According to HSE, rhombohedral lanthanum tungsten nitride (R3m) has a calculated smallest direct band-gap energy Eg,dir of 2.59 eV. In experiments on LaWN3 (R3c), the smallest direct gap is 2.2 eV (powder).
According to HSE, tetragonal CuIn2AsTe2 (I-4m2) has a calculated smallest direct band-gap energy Eg,dir of 0.63 eV and a calculated energy gap including spin-orbit interaction of 0.42 eV.
At the HSE level, 2H-molybdenum diselenide (P63/mmc) shows a calculated smallest direct band-gap energy Eg,dir of 1.87 eV. Experimentally, MoSe2 (P63/mmc) has a smallest direct gap of 1.54 eV (spectroscopic ellipsometry).
According to HSE, BaSrV4N8 (P-31m) has a calculated smallest direct band-gap energy Eg,dir of 2.37 eV and a calculated energy gap including spin-orbit interaction of 2.27 eV.